Formula; Symmetry; System; Functional; Remark; Result; experimental value
Fe6Ga2BC; R-3m; -; DFT (r2SCAN); -; "density 7.11 g/cm³; energy above competing phases 177 meV/atom; cohesive energy 4.71 eV/atom; states at Fermi level 0.47 per eV per atom"; -
Al4SiC4; Pnma; -; DFT (r2SCAN); -; volume 11.1 Å³ per atom; Al4SiC4 (P63mc): volume 11.20 Å³/atom (298 K, diffraction)
Bi31MoAs16SeS31; Pm; -; r²SCAN+rVV10; the magnetic order is undecided; net magnetic moment 0.04 μB per atom; -
Yb3Ni7B2; R-3m, rhombohedral; -; DFT (r2SCAN); -; "largest atomic moment 0.27 μB; magnetisation 0.01 T; size of the spin polarisation at Fermi level 22 %"; -
PdTiRuO6; Cmmm; -; DFT (r2SCAN); -; "density 6.12 g/cm³; energy above competing phases 30 meV/atom; cohesive energy 5.21 eV/atom; states at Fermi level 0.15 per eV per atom"; -
Ta3In2C2; P6_3/mmc, hexagonal; (0001) surface plane, slab: large; DFT (r2SCAN); -; adsorption energy of CO by r2SCAN -0.25 eV; -
Ac4AsSe3; Pm-3m; -; DFT (r2SCAN); -; bulk modulus 68 GPa; -
Ag3AuIn2(SO4)6; P-1, triclinic; -; DFT (r2SCAN); -; share of the positive part of the expansion at 300 K that modes with a negative Grüneisen parameter cancel, by r2SCAN 13 %; -